Calculated properties

compound, space group, system, theory, remark, result, expt.
BaSrCl4, P4/mmm, "(101) surface, 12.3 Å film", PBEsol+D3, -, surface energy 0.33 J/m2, -
(1 0 0)-oriented MnP surface, #62, film 10.3 angstroms in thickness, PBEsol, -, density of states within about 0.2 eV of the Fermi level 0.798 states/eV per atom; spin polarisation near the Fermi level -14.42 %; largest spin moment on one atom 1.992 μB, -
(11-20)-oriented NaInF4 surface, #166, film 3.9 angstroms in thickness, SevenNet-0 (machine-learned potential), -, surface energy 0.21 J/m2, -
CsRbSnI2Br4, I-4m2, -, revTPSS, -, formation energy -1.26 eV/atom, -
(1 0 0)-oriented CsScF4 surface, #119, film 8.1 angstroms in thickness, PBEsol, -, calculated smallest direct gap 6.351 eV, -
cubic RbMnF3, -, -, PBE, -, lattice constant a 4.287 Å, a = 4.25 Å
(11-20)-oriented TiW3Al2C2 surface, #156, film 7.5 angstroms in thickness, PBE, doubtful: it includes the strain energy of another functional's geometry, surface energy 2.65 J/m2, -
ordered Hf0.5Zr0.5Se2, #164, "As_Se center (next to 3 Hf), site fraction 1/16", PBE+D3(BJ), -, lattice constant a 3.725 Å; lattice constant c 11.97 Å; mean distance from the doped site to its 3 nearest neighbours 2.655 Å; change in volume per atom -1.531 %, -